When cubic strontium germanate is calculated with r2SCAN, the binding energy of a hydrogen-like donor is 7.14 meV, the orbital radius of a hydrogen-like donor is 49.8 Å and the static permittivity that screens a point charge is 20.4.

We ran G₀W₀@r2SCAN on Mg4PCl5 (C2/m) (start: r²SCAN) and found that its least direct gap by G0W0 from r2SCAN is 3.95 eV and its excess of the least direct gap over the band gap by G0W0 from r2SCAN is 0.00 eV.

When a crystal of GaAs with zinc doping of 10^17.9 per cm³, thermally annealed at 425 °C following 1000 °C growth at anion share 0.7 under hydrogen at 10^−1.5 bar is calculated with our DFT code (r2SCAN), the log10 of the holes per cm³ is 17.83, the log10 of the compensating charge per cm³ is 14.87, the log10 of the solubility per cm³ is 20.83 and the supersaturation is -1.48 eV.

When θ-tantalum nitride (P-6m2, hexagonal) is calculated with r2SCAN+rVV10, the net magnetic moment is 0.0 μB/atom.

We ran our DFT code (PBEsol) on Si: silicon with 1 B, 1 P and 1 H added, and 1 Si removed, in charge state +1, structure 3f1442 and found that its energy from the start is -0.64 eV.

We ran r2SCAN+rVV10 on SrIn2Bi2 (P6_3/mmc, hexagonal) and found that its energy of the cheapest swap of two unlike atoms is 1.50 eV.

We ran r2SCAN on Cu5Zn3S6 (Cm) and found that its density is 4.87 g/cm³, its energy above competing phases is 23 meV/atom, its cohesive energy is 3.51 eV/atom and its states at Fermi level is 0.25 per eV per atom.

When threefold-coordinated oxygen vacancy in HfO2 at Δμ(O) = −1.9 eV is calculated with HSE06 (remark: Fermi level 2 eV below the conduction edge), the formation energy is 4.33 eV.

We ran r2SCAN+rVV10 on HgCd2Br6 (R-3m, rhombohedral) and found that its formation energy is -0.9 eV/atom.

We ran r2SCAN+rVV10 on Nowotny–Juza LiCdAs(2 1 1) surface and found that its surface energy is 0.8 J/m2.

When HfPt2(0 0 1) surface (I4/mmm, tetragonal) is calculated with r2SCAN, the work function is 4.8 eV.

We ran r2SCAN+U on Mg2MnSbO6 (P1) and found that its density is 4.97 g/cm³ and its energy above competing phases is 16 meV/atom.

When AgBiCl6 (C2, monoclinic) is calculated with vdW-DF3-opt2, the density is 3.78 g/cm³ and the energy above competing phases is 71 meV/atom.

We ran r2SCAN+rVV10 on sodium hexafluoroplumbate (R-3, rhombohedral) and found that its density-of-states mass of the electrons is 0.97 mₑ, its electron mass in the lightest direction is 1.00 mₑ, its electron mass in the heaviest direction is 1.01 mₑ, its electrons' distance to the next band at their edge is 5.00 eV, its density-of-states mass of the holes is 33.10 mₑ and its hole mass in the lightest direction is 8.31 mₑ.

We ran HSE06 on RuB4S4 (P1, triclinic) and found that its calculated least direct gap is 3.18 eV.

When β-nickel hydride is calculated with r2SCAN+rVV10, the calculated band gap is 0.0 eV.

When AgCdSb2O7 (Imma, orthorhombic) is calculated with r2SCAN, the largest atomic moment is 0.38 μB, the magnetisation is 0.00 T and the lead of parallel spins over the best other order is -20 meV per magnetic atom.

We ran VASP (PBE, rigid bands) on H|Ge1Si1|H at +0.3% strain with 6×10¹² holes per cm² and found that its Stark shift of the gap is 30 meV.

We ran r2SCAN on Ba2PbZrO6 (Fm-3m, cubic) and found that its net magnetic moment is 0.0 μB/atom.

As measured, BaZn2Si2O7 (Cmc21) has a volume of 13.93 Å³/atom (diffraction). We ran r2SCAN on BaZn2Si2O7 (Cmcm, orthorhombic) and found that its volume is 14 Å³/atom.

We ran HSE06+D3 on magnesium indium selenide (I-4, tetragonal) and found that its net magnetic moment is 0.0 μB/atom.

As measured, Gd3CoNi (C2/m) has a net moment of 4.42 μB/atom (in a field of 70 kOe, at 5 K, by magnetisation measurements, on a polycrystal). We ran r2SCAN on Gd3CoNi (C2/m) and found that its net magnetic moment is 4.5 μB/atom.

We ran HSE06 defect energies with PBEsol corrections on Cu2O:Li (N_Li = 10^16.6 cm⁻³, T_growth = 750 °C, anion share = 0.8) and found that its acceptor level is 0.145 eV and its log10 of the compensating charge per cm³ is 12.73.

We ran r2SCAN on ThVB4 (Cmmm, orthorhombic) and found that its net magnetic moment is 0.0 μB/atom.